Calculated properties

Formula; Symmetry; System; Theory; Remark; Result; observed
PbSrZr2O6; Fm-3m; -; r²SCAN; -; cell volume per atom 14.3 A^3/atom; -
Ti2N2FBr; -; nanosheet; HSE06; doubtful; EA 5.47 eV; -
LiV3Zn2O8; C2/m; -; r²SCAN; -; total magnetic moment per atom 0.29 Bohr magnetons per atom; -
ZnCd2WN4; Pc; (001) in-plane biaxial strain of -1.5%; PBEsol; -; "harmonic mean of the directional hole effective masses 1.293 mₑ; strain energy per atom 3.785 meV atom⁻¹; direction-averaged in-plane stress σip (positive for tension) -2.759 GPa"; -
HgMnSSe; P3m1; -; MACE-MPA-0 (machine-learned potential); not the ground state; cell volume per atom 26.7 A^3/atom; -
YScIn2N4; Pmm2; +0.8% axial strain in the [100] direction; PET-OMat-S (machine-learned potential); -; cell volume per atom 13.2 A^3/atom; -
WMoS3Se; P3m1; P = 1 GPa; PBE+D3(BJ); -; total (electronic + ionic) dielectric constant 13.1; -
NbWTi2O8; Imm2; +2% uniaxial strain along [010]; PET-MAD-S 1.6 (machine-learned potential); -; "strain energy per atom 5.593 meV atom⁻¹; σ (uniaxial, tension positive) 8.056 GPa"; -
GaY5N6; P-6m2; -; PBEsol; -; calculated energy band gap 0.97 eV; -
silicon(IV) oxide (SiO2); C2; -; PET-MAD-S 1.6 (machine-learned potential); -; cell volume per atom 17.0 A^3/atom; SiO2 (P3221): volume = 12.55 Å³/atom (diffraction)
copper monobromide-IV; -; (001) in-plane biaxial strain of +2.25%; PET-OMat-S+D3(BJ) (machine-learned potential); -; "strain energy per atom 3.232 meV atom⁻¹; direction-averaged in-plane stress σip (positive for tension) 1.062 GPa"; -
cubic rubidium triiodoplumbate; Pm-3m; -; PBE; without LO-TO splitting; highest optical phonon frequency at Γ 63 cm-1; -
HfNbMo2; P2/m; -; r²SCAN; -; cell volume per atom 17.4 A^3/atom; -
TaNbW2C2N2; Pmm2; (001) in-plane biaxial strain of +3%; MACE-MPA-0 (machine-learned potential); -; "strain energy per atom 39.93 meV atom⁻¹; direction-averaged in-plane stress σip (positive for tension) 19.27 GPa"; -
WHf2ReS5Se3; Pm; -; PBE+D3(BJ); -; ΔEf -0.95 eV per atom; -
HfTa2C3; P-3m1; (0001) in-plane biaxial strain of -1.2%; SevenNet-0 (machine-learned potential); -; cell volume per atom 11.5 A^3/atom; -
ZrTi5; P-6m2; -; PBEsol; -; "unit-cell parameter a 2.943 Å; length of lattice vector c 14.13 Å; mass per unit volume 5.179 g/cm³; mean distance to the closest neighbouring atom 2.835 Å; shortest Ti–X distance (X in the first shell) 2.807 Å; d_max from Ti to its first coordination shell 3.066 Å"; -
Ca2In; Pnma; biaxially strained by +2% in the (001) plane, cell otherwise fixed; PBEsol; -; "density of states within about 0.4 eV of the Fermi energy 0.789 states/eV per atom; strain energy per atom 4.812 meV atom⁻¹; direction-averaged in-plane stress σip (positive for tension) 1.315 GPa"; -
BiLuAl2O6; I-42m; at 4 GPa; PBEsol; -; "unit-cell parameter a 5.185 Å; length of lattice vector c 7.489 Å; mass per unit volume 8.808 g/cm³; mean distance to the closest neighbouring atom 1.971 Å; mean Lu-site bond distance (CN = 4) 2.273 Å"; -
HfTi3O8; Cmmm; (010) in-plane biaxial strain of +1.5%; WC; doubtful; me* 1.04 mₑ; -
TaNiAl2; I4/mmm; -; PBE; -; ΔEf -0.06 eV per atom; -
TaVO5; I4mm; in the TaNbO5 lattice; LDA; doubtful: the gap is so narrow that the bands may be crossed or inverted; calculated minimum direct energy gap 0.028 eV; -
Na3Li2Cl5; C2/m; -; PBE; -; bulk modulus 26 GPa; -
BiTaSe4; I41/a; -; PET-MAD-S 1.6 (machine-learned potential); -; energy relative to the Cmmm phase -15.06 meV atom⁻¹; -